Simulation summary

PBE+D3 gives a nitrogen atom occupying a sulfur lattice site in ordered GaTe₀.₂₅Se₀.₅S₀.₂₅ (P3m1, no. 156) (substituted fraction x = 1/4) (remark: doubtful) a theoretical largest energy gap near the Fermi level of 0.244 eV. HSE predicts that neutral interstitial hydrogen in anticotunnite cesium selenide (24-atom host supercell) (remark: doubtful) has a theoretical largest energy gap near the Fermi level of 1.335 eV. GGA-PBE predicts that a titanium atom occupying an indium lattice site in ordered Sc₀.₅In₀.₅N (P3m1, no. 156) (11.1% Ti doping) has a theoretical largest energy gap near the Fermi level of 1.668 eV and a theoretical HOMO-LUMO gap of 0.000 eV. HSE06@PBE predicts that potassium selenide (K₂Se) (I4/mmm, no. 139) (with +1.5% equibiaxial strain applied parallel to (001)) has a theoretical largest energy gap near the Fermi level of 2.955 eV and a theoretical HOMO-LUMO gap of 2.955 eV. Measurements on ScPO4 (I41/amd) find an optical gap of 7.5 eV (powder, exciton peak in VUV luminescence excitation spectrum). PBE0 gives scandium phosphate (ScPO₄) (I4̄, no. 82) a theoretical largest energy gap near the Fermi level of 7.457 eV and a theoretical HOMO-LUMO gap of 7.457 eV. Measurements on MgZnO2 (alloy, P63mc) find a band gap of 4.5 eV (film). GGA-PBEsol predicts that a neutral O vacancy (site 2 of 6) in MgZnO2 (Cm) (36-atom cell) has a theoretical largest energy gap near the Fermi level of 1.612 eV and a theoretical HOMO-LUMO gap of 1.612 eV. HSE06@PBE gives a neutral vacancy on the nitrogen sublattice in a sheet of B₂InN₃ (24-atom host supercell) (remark: doubtful) a theoretical largest energy gap near the Fermi level of 1.629 eV. PBE+U gives CdMgO₃Zn (P3m1, no. 156) a theoretical largest energy gap near the Fermi level of 1.189 eV and a theoretical HOMO-LUMO gap of 1.189 eV. HSE06@PBE gives a neutral Ge-on-Sn antisite in SnGeO4 (Cmmm) (24-atom cell) a theoretical largest energy gap near the Fermi level of 2.453 eV and a theoretical HOMO-LUMO gap of 2.453 eV. When Mg0.4Zn0.6O (alloy, wurtzite, P63mc) is measured, the optical gap is 4.35 eV (film, 298 K, direct-gap plot, excitonic edge, barrier layer, optical transmittance). PBE+D3 predicts that a neutral vacancy on the magnesium sublattice (site 1 of 2) in ordered Mg₀.₄Zn₀.₆O (R3m, no. 160) (30-atom host supercell) has a theoretical largest energy gap near the Fermi level of 1.415 eV and a theoretical HOMO-LUMO gap of 0.000 eV. As measured, Al0.25Ga0.75N (alloy, amorphous) has an optical gap of 4.1 eV (film, from transmission cutoff near 300 nm, UV-visible transmission). r²SCAN+D3(BJ) gives a carbon atom occupying a nitrogen lattice site (site 4 of 4) in ordered Al₀.₂₅Ga₀.₇₅N (P3m1, no. 156) (substituted fraction x = 1/16) a theoretical largest energy gap near the Fermi level of 2.423 eV and a theoretical HOMO-LUMO gap of 0.000 eV. As measured, Li2O6TeZr (R3) has a band gap of 4.06 eV. LAK predicts that Li₂O₆TeZr (R3, no. 146) has a theoretical largest energy gap near the Fermi level of 3.607 eV and a theoretical HOMO-LUMO gap of 3.607 eV. PBEsol+D3 gives In₇P₂S₇Sb₇Te₁₂ (P1, no. 1) (dopant pair: middle) (remark: doubtful: the cells may differ in a second way, such as a distortion that only some of them made, so their differences needn't come from the stated change) a theoretical largest energy gap near the Fermi level of 0.326 eV. PBE+rVV10L gives Ga substituting for Zn (site 1 of 3) in Mg3Zn3S5Se (P3m1) (1 in 12) (remark: doubtful: the moment doesn't fit the electron count, so bands are partly filled on this k-mesh) a theoretical largest energy gap near the Fermi level of 1.199 eV and a theoretical HOMO-LUMO gap of 0.000 eV. GGA-PBEsol gives a neutral vacancy on the gallium sublattice (4-fold site) in ordered In₀.₅GaAl₀.₅O₃ (Cm, no. 8) (30-atom host supercell) a theoretical largest energy gap near the Fermi level of 1.991 eV and a theoretical HOMO-LUMO gap of 0.081 eV. revTPSS gives a lanthanum atom occupying a zirconium lattice site (site 1 of 2) in ordered Hf₀.₂₅Zr₀.₇₅O₂ (P4̄m2, no. 115) (16.7% La doping) a theoretical largest energy gap near the Fermi level of 4.027 eV and a theoretical HOMO-LUMO gap of 0.000 eV.